{"formula": "ThOsH6", "sg": "R-3m", "case": "at 4 GPa", "xc": "DFT (r2SCAN)", "static dielectric constant κ": 39.1}
{"formula": "TiWPtCu", "sg": "Pmmm", "xc": "DFT (r2SCAN)", "room-temperature resistivity [micro-ohm cm]": 15.8}
{"formula": "monoclinic BaNbSbO6", "sg": "Cm", "xc": "DFT (r2SCAN)", "remark": "without LO-TO splitting", "maximum zone-center phonon frequency (no LO-TO splitting) [cm^-1]": 839}
{"formula": "orthorhombic AgRhF4", "sg": "Cmmm", "xc": "RPA@r2SCAN", "ΔH_f [eV per atom]": -1.39}
{"formula": "tetragonal FeNi3", "sg": "I4/mmm", "xc": "DFT-PBEsol", "lowest optical phonon frequency at Γ (imaginary shown as negative) [cm^-1]": 214.0}
{"formula": "KAu2PSe4", "sg": "I222", "case": "at 1.5 GPa", "xc": "SOGGA", "remark": "without LO-TO splitting", "maximum zone-center phonon frequency (no LO-TO splitting) [cm^-1]": 417}
{"formula": "orthorhombic Hf2Nb2CN2", "sg": "Imm2", "xc": "BEEF-vdW", "mean atomic volume [Å³/atom]": 13.0}
{"formula": "In2Al2P3As", "sg": "R3m", "case": "+1% uniaxial strain along [0001]", "xc": "DFT-PBEsol", "remark": "without LO-TO splitting", "maximum zone-center phonon frequency (no LO-TO splitting) [cm^-1]": 429}
{"formula": "tetragonal ScZrZn", "sg": "P4/nmm", "case": "using the ScZrAl cell parameters", "xc": "hybrid DFT (HSE06)", "density of states within about 0.2 eV of the Fermi energy [states/eV per atom]": 0.603}
{"formula": "orthorhombic Cs2MgI3Cl", "sg": "Immm", "xc": "PBEsol+D3(BJ)", "maximum zone-centre phonon frequency ω_max of the modelled cell [cm^-1]": 274.8, "energy of mixing ΔE_mix (reference states: Cs2MgCl4 and Cs2MgI4, both in space group I4/mmm) [meV per atom]": -5.104}
{"formula": "tetragonal Ga2AlBAs4", "sg": "I-42m", "xc": "GFN1-xTB (tight binding)", "bulk modulus [GPa]": 75}
{"formula": "InPS3", "sg": "Immm", "xc": "DFT-PBEsol", "computed direct band gap [eV]": 1.434}
{"formula": "InFBrI", "sg": "R3m", "xc": "r2SCAN+D3(BJ)", "remark": "without LO-TO splitting", "maximum zone-center phonon frequency (no LO-TO splitting) [cm^-1]": 273}
{"formula": "trigonal Al2BP3", "sg": "P3m1", "case": "pressure: 1.5 GPa", "xc": "WC", "computed direct band gap [eV]": 1.287}
{"formula": "ferroelectric LN", "case": "+2% (0001) biaxial strain, out-of-plane dimension fixed", "lab value": "unstrained LiNbO3 (R-3): highest zone-centre phonon = 738 cm⁻¹ (powder, Raman scattering)", "xc": "DFT-PBEsol", "remark": "without LO-TO splitting", "maximum zone-center phonon frequency (no LO-TO splitting) [cm^-1]": 865}
{"formula": "MgMnPt2", "sg": "Cmmm", "xc": "DFT-PBEsol", "remark": "doubtful: it relaxed to a cell whose proportions differ from the given one's by over 8%", "mean atomic volume [Å³/atom]": 14.9}